MnGeO3 in C2/c, Ga(Ge), sublattice concentration 1/8 by DFT-HSE06 (remark: not the ground state) => computed largest spacing between adjacent energy levels near the Fermi level 1.082 eV, computed E_LUMO − E_HOMO 0.765 eV, total spin moment per cell 39 μ_B, maximum atom-resolved spin moment 4.409 μ_B
t-Se, Al(Se), 3.7% Al doping by TASK => computed largest spacing between adjacent energy levels near the Fermi level 0.441 eV, computed E_LUMO − E_HOMO 0.000 eV; vs lab value: undoped Se (grey (trigonal), P3121): band gap 1.8 eV
Ga4InP3As2 in I-4m2, neutral Va(P) (site 2 of 2), 30-atom simulation cell by SOGGA11 => computed largest spacing between adjacent energy levels near the Fermi level 0.659 eV, computed E_LUMO − E_HOMO 0.000 eV
CaAlB3O7 in Cmme by DFT-HSE06 => computed largest spacing between adjacent energy levels near the Fermi level 7.284 eV, computed E_LUMO − E_HOMO 7.284 eV
Al6GaSb7 in R3m, neutral Va(Al) (site 5 of 6), 42-atom simulation cell by DFT-HSE06 (remark: doubtful: a hybrid seldom loses a moment, so this one has probably kept a false state from its start) => computed largest spacing between adjacent energy levels near the Fermi level 0.460 eV, computed E_LUMO − E_HOMO 0.000 eV, total spin moment per cell 0.000 μ_B, maximum atom-resolved spin moment 0.001 μ_B
Zn2CdMgSe4 in Pmm2, Hg(Mg), sublattice concentration 1/4 by DFT-r2SCAN => computed largest spacing between adjacent energy levels near the Fermi level 1.542 eV, computed E_LUMO − E_HOMO 1.542 eV
Y2GeCl2, sheet by DFT-HSE06 => computed largest spacing between adjacent energy levels near the Fermi level 0.602 eV, computed E_LUMO − E_HOMO 0.602 eV
InCsBr3 in R-3 by DFT-HSE06 => computed largest spacing between adjacent energy levels near the Fermi level 1.437 eV, computed E_LUMO − E_HOMO 1.437 eV
Zn3YN3 in P6_3/mmc by DFT-PBEsol => computed largest spacing between adjacent energy levels near the Fermi level 0.613 eV, computed E_LUMO − E_HOMO 0.613 eV
NaBa4CuC2O10 in I-42m, neutral Ba vacancy, 36-atom cell by DFT-HSE06 => computed largest spacing between adjacent energy levels near the Fermi level 2.298 eV, computed E_LUMO − E_HOMO 2.298 eV, total spin moment per cell 2 μ_B, maximum atom-resolved spin moment 0.514 μ_B
24R-SiC in R3m, Ga(Si) (site 3 of 8), 12.5% Ga doping by DFT-HSE06 (remark: doubtful) => computed largest spacing between adjacent energy levels near the Fermi level 1.251 eV, total spin moment per cell 0.000 μ_B, maximum atom-resolved spin moment 0.000 μ_B; vs lab value: undoped SiC (24R, R3m): band gap 2.73 eV (8 K, exciton energy gap)
clinohedrite (CaH2ZnSiO5) by DFT-HSE06 => computed largest spacing between adjacent energy levels near the Fermi level 5.551 eV, computed E_LUMO − E_HOMO 5.551 eV
Li4NpO5 in I4/m, neutral Li vacancy, 30-atom cell by PBEsol+U+D4 (remark: doubtful) => computed largest spacing between adjacent energy levels near the Fermi level 2.185 eV
CrMnO4 in Cmcm, Sc substituting for Cr, 1 in 6 by DFT-HSE06 (remark: not the ground state; doubtful: the cell's symmetry or starting geometry may have kept it from a lower structure) => computed largest spacing between adjacent energy levels near the Fermi level 1.590 eV, computed E_LUMO − E_HOMO 1.590 eV
ReSc6O12 in R-3 by r2SCAN50 (remark: doubtful) => computed largest spacing between adjacent energy levels near the Fermi level 5.070 eV
3R beta-CuCNS in R3m, Ru substituting for Cu, 1 in 8 by DFT-PBEsol (remark: doubtful) => computed largest spacing between adjacent energy levels near the Fermi level 1.038 eV; vs lab value: undoped CuCNS (beta, hexagonal (rhombohedral), R3m): band gap 3.6 eV (powder, UV-visible absorption)
Cd6S5Se in R3, In(Cd) (site 1 of 4), sublattice concentration 1/12 by optB86b-vdW => computed largest spacing between adjacent energy levels near the Fermi level 0.725 eV, computed E_LUMO − E_HOMO 0.000 eV
Ga2MgTe4 in I-4, P(Te), sublattice concentration 1/20 by TASK => computed largest spacing between adjacent energy levels near the Fermi level 2.237 eV, computed E_LUMO − E_HOMO 0.000 eV
Al3Ga2As4Sb in Imm2, neutral Va(Al) (site 3 of 3), 30-atom simulation cell by DFT-HSE06 (remark: doubtful: the moment doesn't fit the electron count, so bands are partly filled on this k-mesh) => computed largest spacing between adjacent energy levels near the Fermi level 0.899 eV, computed E_LUMO − E_HOMO 0.000 eV, total spin moment per cell 2.025 μ_B, maximum atom-resolved spin moment 0.295 μ_B
Ga4NAs2Sb in I-42m by DFT-HSE06 => computed largest spacing between adjacent energy levels near the Fermi level 1.017 eV, computed E_LUMO − E_HOMO 1.017 eV
NaHCN2 in Pbcm, neutral Va(N) (3-fold site), 40-atom simulation cell by DFT-r2SCAN (remark: doubtful) => computed largest spacing between adjacent energy levels near the Fermi level 2.497 eV
GeAsSe, Te(As) in a sheet, sublattice concentration 1/12 by DFT-HSE06 => computed largest spacing between adjacent energy levels near the Fermi level 1.286 eV, computed E_LUMO − E_HOMO 0.000 eV
Al4As3Sb in Amm2, neutral Va(Al) (site 2 of 5), 48-atom simulation cell by r2SCAN+rVV10 => computed largest spacing between adjacent energy levels near the Fermi level 0.615 eV, computed E_LUMO − E_HOMO 0.000 eV
Ni5Mg3O8 in R-3m, Pd(Ni) (site 1 of 3), sublattice concentration 1/10 by HISS (remark: not the ground state) => computed largest spacing between adjacent energy levels near the Fermi level 4.196 eV, computed E_LUMO − E_HOMO 4.196 eV, total spin moment per cell 16 μ_B, maximum atom-resolved spin moment 1.774 μ_B
Al7InP2As6 in R3m by DFT-HSE06 => computed largest spacing between adjacent energy levels near the Fermi level 2.043 eV, computed E_LUMO − E_HOMO 2.043 eV
InAlSe3 in Cmc21 by r2SCAN+D4 => computed largest spacing between adjacent energy levels near the Fermi level 1.637 eV, computed E_LUMO − E_HOMO 1.637 eV
HfGeO4 in I41/amd, Si substituting for Ge, 1 in 8 by GW (G₀W₀@r2SCAN) => computed largest spacing between adjacent energy levels near the Fermi level 6.771 eV, computed E_LUMO − E_HOMO 6.771 eV
ScY3O6 in Cmc2_1, neutral F(i), 40-atom simulation cell by DD-RSH-CAM => computed largest spacing between adjacent energy levels near the Fermi level 5.006 eV, computed E_LUMO − E_HOMO 1.841 eV, total spin moment per cell 1 μ_B, maximum atom-resolved spin moment 0.752 μ_B
Pt2Sn3S10 in C2/m, Br(S) (site 1 of 5), sublattice concentration 1/30 by HSE06+D3(BJ) => computed largest spacing between adjacent energy levels near the Fermi level 1.876 eV, computed E_LUMO − E_HOMO 0.000 eV
Zn7CdS7Se in P3m1 by SOGGA => computed largest spacing between adjacent energy levels near the Fermi level 0.697 eV, computed E_LUMO − E_HOMO 0.697 eV
Ca3SiO in Imma, Cd(Ca) (11-fold site), 16.7% Cd doping by TASK => computed largest spacing between adjacent energy levels near the Fermi level 0.623 eV, computed E_LUMO − E_HOMO 0.623 eV; vs lab value: undoped Ca3SiO (Imma): band gap 0.87 eV (powder, diffuse reflectance)
P2S7 in P-1 by HSE06+D3 => computed largest spacing between adjacent energy levels near the Fermi level 2.983 eV, computed E_LUMO − E_HOMO 2.983 eV